{"formula": "C7H5N4Tl", "sg": "C2/c", "xc": "r2SCAN with spin–orbit coupling", "r2SCAN-calculated gap including spin-orbit effects [eV]": 3.36}
{"formula": "C13H14N2O3S", "sg": "P-1", "xc": "r2SCAN with spin–orbit coupling", "r2SCAN-calculated gap including spin-orbit effects [eV]": 2.60}
{"formula": "Cs2MgGeBr6", "sg": "Fm-3m", "xc": "r2SCAN with spin–orbit coupling", "r2SCAN-calculated gap including spin-orbit effects [eV]": 2.70}
{"formula": "RbSi3As3", "sg": "Pbam", "xc": "r2SCAN with spin–orbit coupling", "r2SCAN-calculated gap including spin-orbit effects [eV]": 1.61}
{"formula": "CdBeSe2", "sg": "Pmn21", "xc": "r2SCAN with spin–orbit coupling", "r2SCAN-calculated gap including spin-orbit effects [eV]": 1.91}
{"formula": "Ag2SnTeSe2", "sg": "Cmc21", "xc": "r2SCAN with spin–orbit coupling", "r2SCAN-calculated gap including spin-orbit effects [eV]": 0.18}
{"formula": "C2H4N4S", "sg": "P21/c", "xc": "r2SCAN with spin–orbit coupling", "r2SCAN-calculated gap including spin-orbit effects [eV]": 3.61}
{"formula": "melilite-type Na2LiBe2F7", "xc": "r2SCAN with spin–orbit coupling", "r2SCAN-calculated gap including spin-orbit effects [eV]": 8.03}
{"formula": "AgBiSeS", "sg": "P63mc", "xc": "r2SCAN with spin–orbit coupling", "r2SCAN-calculated gap including spin-orbit effects [eV]": 0.59}
{"formula": "Pd3PtS4", "sg": "P42/m", "xc": "r2SCAN with spin–orbit coupling", "r2SCAN-calculated gap including spin-orbit effects [eV]": 0.08}
{"formula": "K2LiSrCl5", "sg": "Cmc21", "xc": "r2SCAN with spin–orbit coupling", "r2SCAN-calculated gap including spin-orbit effects [eV]": 5.76}
{"formula": "C8H10F3N3O4", "sg": "P1", "xc": "r2SCAN with spin–orbit coupling", "r2SCAN-calculated gap including spin-orbit effects [eV]": 4.43}
{"formula": "ordered Rb0.5Na0.5AlBr4", "sg": "R-3", "xc": "r2SCAN with spin–orbit coupling", "r2SCAN-calculated gap including spin-orbit effects [eV]": 4.95}
{"formula": "KLuGeSe3", "sg": "P21/m", "xc": "r2SCAN with spin–orbit coupling", "r2SCAN-calculated gap including spin-orbit effects [eV]": 1.20}
{"formula": "C7H12O6", "sg": "P21", "xc": "r2SCAN with spin–orbit coupling", "r2SCAN-calculated gap including spin-orbit effects [eV]": 4.71}
{"formula": "Tl2Cu2TiTe4", "sg": "C222", "xc": "r2SCAN with spin–orbit coupling", "r2SCAN-calculated gap including spin-orbit effects [eV]": 0.59}
{"formula": "ZnF2·2H2O", "sg": "C2/m", "xc": "r2SCAN with spin–orbit coupling", "r2SCAN-calculated gap including spin-orbit effects [eV]": 5.30}
{"formula": "Lu2PoO2", "sg": "I4/mmm", "xc": "r2SCAN with spin–orbit coupling", "r2SCAN-calculated gap including spin-orbit effects [eV]": 0.52}
{"formula": "C14H20N6O8S2Zn", "sg": "P-1", "xc": "r2SCAN with spin–orbit coupling", "r2SCAN-calculated gap including spin-orbit effects [eV]": 2.15}
{"formula": "La2Mo3O12", "sg": "C2/c", "expt.": "band gap = 3.6 eV (crystalline La2Mo3O12 with isolated MoO4 tetrahedra, powder, diffuse reflectance)", "xc": "r2SCAN with spin–orbit coupling", "r2SCAN-calculated gap including spin-orbit effects [eV]": 4.03}
{"formula": "ordered Mg0.5Hg0.5S", "sg": "Pna21", "xc": "r2SCAN with spin–orbit coupling", "r2SCAN-calculated gap including spin-orbit effects [eV]": 1.78}
{"formula": "AgBSe2", "sg": "Pna21", "xc": "r2SCAN with spin–orbit coupling", "r2SCAN-calculated gap including spin-orbit effects [eV]": 2.10}
{"formula": "Pb3O2(OH)Cl", "sg": "Pmc21", "xc": "r2SCAN with spin–orbit coupling", "r2SCAN-calculated gap including spin-orbit effects [eV]": 2.42}
{"formula": "Ba2BiInS5", "sg": "Cmc21", "expt.": "band gap = 1.55 eV", "xc": "r2SCAN with spin–orbit coupling", "r2SCAN-calculated gap including spin-orbit effects [eV]": 1.71}
{"formula": "ordered InI0.2Br0.8", "sg": "C2/m", "xc": "r2SCAN with spin–orbit coupling", "r2SCAN-calculated gap including spin-orbit effects [eV]": 1.01}
{"formula": "K2YbMgAs2", "sg": "P-4m2", "xc": "r2SCAN with spin–orbit coupling", "r2SCAN-calculated gap including spin-orbit effects [eV]": 0.11}
{"formula": "KAlGe2O6", "sg": "C2/c", "xc": "r2SCAN with spin–orbit coupling", "r2SCAN-calculated gap including spin-orbit effects [eV]": 4.10}
{"formula": "TlOCl", "sg": "Pmmn", "xc": "r2SCAN with spin–orbit coupling", "r2SCAN-calculated gap including spin-orbit effects [eV]": 1.11}
{"formula": "RbGeI3", "sg": "Pnma", "xc": "r2SCAN with spin–orbit coupling", "r2SCAN-calculated gap including spin-orbit effects [eV]": 2.21}
{"formula": "Rb2GaAlSe4", "sg": "Fddd", "xc": "r2SCAN with spin–orbit coupling", "r2SCAN-calculated gap including spin-orbit effects [eV]": 2.81}
{"formula": "La2Pt2O5", "sg": "P42/m", "xc": "r2SCAN with spin–orbit coupling", "r2SCAN-calculated gap including spin-orbit effects [eV]": 1.99}
{"formula": "CsZnO", "sg": "Immm", "xc": "r2SCAN with spin–orbit coupling", "r2SCAN-calculated gap including spin-orbit effects [eV]": 1.29}